| Crystal | Space group | Case | Method | Remark | Result | observed |
|---|---|---|---|---|---|---|
| polar orthorhombic (Pca21) ZrO2 with N on 3.12% of the anion sites and F on 3.12% of the anion sites | - | fully relaxed Zr<sub>32</sub>O<sub>60</sub>N<sub>2</sub>F<sub>2</sub> supercell | r²SCAN | not checked against measurements | unit-cell parameter a 5.287 Å; unit-cell dimension along the b axis 5.080 Å; lattice parameter c 5.113 Å | - |
| (Mg, Si)-codoped w-AlN with Mg on 8.33% and Si on 8.33% of cation sites | - | (0001) growth plane, -1% biaxial strain, disorder represented by a single quasi-random Al<sub>40</sub>Mg<sub>4</sub>Si<sub>4</sub>N<sub>48</sub> supercell | r²SCAN | not checked against measurements | unit-cell parameter a 3.082 Å; lattice parameter c 5.018 Å | - |
| layered hexagonal (held flat) Al0.83Sc0.17N with Y on 8.33% of the cation sites | - | stress-free, one quasi-random Al36Sc8Y4N48 cell | DFT-LDA | not checked against measurements | unit-cell parameter a 3.399 Å; lattice parameter c 4.263 Å | - |
| w-AlN:B with B at 16.7% of cation sites, located in every other (0001) cation plane | - | fully relaxed Al<sub>40</sub>B<sub>8</sub>N<sub>48</sub> supercell | r²SCAN | not checked against measurements | unit-cell parameter a 3.046 Å; lattice parameter c 4.835 Å | - |
| zinc blende Al0.67Sc0.33N with Ca on 8.33% of the cation sites and O on 8.33% of the anion sites | - | stress-free, one quasi-random Al28Sc16Ca4N44O4 cell | DFT-LDA | not checked against measurements | unit-cell parameter a 4.553 Å | - |
| AlN, layered hexagonal, buckling suppressed by constraint, cation-site dopants Ca (8.33%) and Si (8.33%) | - | in-plane cell vectors of the wurtzite phase's (0001) plane scaled by 0% biaxial strain, one special quasi-random Al<sub>40</sub>Ca<sub>4</sub>Si<sub>4</sub>N<sub>48</sub> cell | DFT-LDA | not checked against measurements | unit-cell parameter a 3.124 Å; lattice parameter c 4.412 Å | - |
| layered hexagonal (held flat) GaN with In on 33.3% of the cation sites | - | clamped to the wurtzite phase's (0001) plane at +3% biaxial strain, one quasi-random Ga32In16N48 cell | r2SCAN+rVV10 | not checked against measurements | unit-cell parameter a 3.394 Å; lattice parameter c 4.936 Å | - |
| (Sr, Si)-codoped w-AlN with Sr on 4.17% and Si on 4.17% of cation sites | - | stress-free, Al<sub>44</sub>Sr<sub>2</sub>Si<sub>2</sub>N<sub>48</sub> SQS supercell, one configuration | DFT-LDA | not checked against measurements | unit-cell parameter a 3.113 Å; lattice parameter c 4.987 Å | - |
| Cs<sub>2</sub>Cu<sub>5</sub>Se<sub>4</sub> | Cmcm | lattice constants a < c < b | r²SCAN | - | a-axis lattice constant 3.983 Å; length of lattice vector b 19.589 Å; c 13.202 Å | - |
| wz-Al<sub>0.67</sub>Sc<sub>0.33</sub>N with a cation-site Gd concentration of 2.08% | - | stress-free, Al<sub>31</sub>Sc<sub>16</sub>GdN<sub>48</sub> SQS supercell, one configuration | r2SCAN+rVV10 | not checked against measurements | unit-cell parameter a 3.278 Å; lattice parameter c 5.005 Å | - |
| GaN with the flat-layer hexagonal structure, held unbuckled | - | σ = 0 | DFT-LDA | - | unit-cell parameter a 3.278 Å; lattice parameter c 4.679 Å | - |
| zinc blende AlN with Zn on 25% of the cation sites and Hf on 25% of the cation sites | - | stress-free, one quasi-random Al24Zn12Hf12N48 cell | r²SCAN | not checked against measurements | unit-cell parameter a 4.567 Å | - |
| layered hexagonal (held flat) AlN with Lu on 33.3% of the cation sites | - | clamped to the wurtzite phase's (0001) plane at +2% biaxial strain, one quasi-random Al32Lu16N48 cell | r2SCAN+rVV10 | not checked against measurements | unit-cell parameter a 3.378 Å; lattice parameter c 4.580 Å | - |
| barium-doped ZrO<sub>2</sub> in the polar Pca2_1 phase, Ba on 3.12% of cation sites with compensating V_O on 1.56% of O sites | - | stress-free, Zr<sub>31</sub>BaO<sub>63</sub> SQS supercell, one configuration | DFT-LDA | not checked against measurements | unit-cell parameter a 5.232 Å; unit-cell dimension along the b axis 5.017 Å; lattice parameter c 5.057 Å | - |
| rutile cell of 8 TiO<sub>2</sub> formula units with 2 Ti replaced with Y and 1 O atom removed | - | (001) film held at -2% biaxial epitaxial strain, most favorable configuration found, Imm2 (No. 44), ideal rutile coordinate system with a ≤ b | GGA-PBEsol | not checked against measurements | cell parameter a 4.662 Å; length of lattice vector b 4.662 Å; c 3.173 Å; volume per f.u. 34.27 Å³; largest cell-angle deviation Δθ<sub>max</sub> from 90° 6.3 deg | - |
| (P + N)-doped rutile TiO<sub>2</sub> (8-f.u. cell, 2 Ti replaced with P, 2 O replaced with N) | - | lowest-energy config. found, stress = 0, SG C2, ideal rutile axes, a ≤ b | r2SCAN+rVV10 | not checked against measurements; the rutile cell is partly reconstructed | cell parameter a 4.633 Å; length of lattice vector b 4.633 Å; c 2.992 Å; volume per f.u. 31.88 Å³; largest cell-angle deviation Δθ<sub>max</sub> from 90° 4.7 deg | - |
| YBi2Cu2O4Se2 | I4/mmm | - | r²SCAN | - | a-axis lattice constant 3.864 Å; c 24.869 Å | a = 3.865, c = 24.428 Å (diffraction) |
| TiO<sub>2</sub> (rutile) | - | (100) film at -3% biaxial strain, space group Pnnm, the ideal rutile cell's axes | GGA-PBEsol | not checked against measurements | cell parameter a 4.758 Å; length of lattice vector b 4.455 Å; c 2.851 Å; volume per f.u. 30.22 Å³ | - |
| scandium-doped Hf<sub>0.5</sub>Zr<sub>0.5</sub>O<sub>2</sub> in the polar Pca2_1 phase, Sc on 6.25% of cation sites with compensating V_O on 1.56% of O sites | - | (111) growth plane, +2% biaxial strain, disorder represented by a single quasi-random Hf<sub>15</sub>Zr<sub>15</sub>Sc<sub>2</sub>O<sub>63</sub> supercell | GGA-PBEsol | not checked against measurements | unit-cell parameter a 5.275 Å; unit-cell dimension along the b axis 5.071 Å; lattice parameter c 5.104 Å | - |
| rutile TiO2 with 1 Al for Ti and 1 F for O in 8 formula units | - | lowest arrangement found, (110) film clamped to the lattice of IrO2, space group Cm, the ideal rutile cell's axes a ≤ b | GGA-PBEsol | not checked against measurements | cell parameter a 4.475 Å; length of lattice vector b 4.475 Å; c 3.154 Å; volume per f.u. 31.58 Å³; largest cell-angle deviation Δθ<sub>max</sub> from 90° 1.0 deg | - |
| lanthanum-doped ZrO<sub>2</sub> in the polar Pca2_1 phase, La on 6.25% of cation sites with compensating V_O on 1.56% of O sites | - | (001) growth plane, +2% biaxial strain, disorder represented by a single quasi-random Zr<sub>30</sub>La<sub>2</sub>O<sub>63</sub> supercell | r2SCAN+rVV10 | not checked against measurements | unit-cell parameter a 5.406 Å; unit-cell dimension along the b axis 5.188 Å; lattice parameter c 5.070 Å | - |
| (Zn, Ti)-codoped w-AlN with Zn on 8.33% and Ti on 8.33% of cation sites | - | (0001) growth plane, +2% biaxial strain, disorder represented by a single quasi-random Al<sub>40</sub>Zn<sub>4</sub>Ti<sub>4</sub>N<sub>48</sub> supercell | r2SCAN+rVV10 | not checked against measurements | unit-cell parameter a 3.200 Å; lattice parameter c 4.914 Å | - |
| Zr-doped rocksalt Al<sub>0.75</sub>Sc<sub>0.25</sub>N with Zr on 18.8% of cation sites and charge-compensating cation vacancies on 6.25% | - | stress-free, Al<sub>24</sub>Sc<sub>12</sub>Zr<sub>9</sub>N<sub>48</sub> SQS supercell, one configuration | r2SCAN+rVV10 | not checked against measurements | unit-cell parameter a 4.308 Å | - |
| Ce-doped polar orthorhombic (Pca2_1) ZrO<sub>2</sub> with Ce on 12.5% of cation sites, the dopants filling adjacent cation planes normal to the polar phase's c axis in turn | - | fully relaxed Zr<sub>28</sub>Ce<sub>4</sub>O<sub>64</sub> supercell | HSE | not checked against measurements | unit-cell parameter a 5.304 Å; unit-cell dimension along the b axis 5.110 Å; lattice parameter c 5.133 Å | - |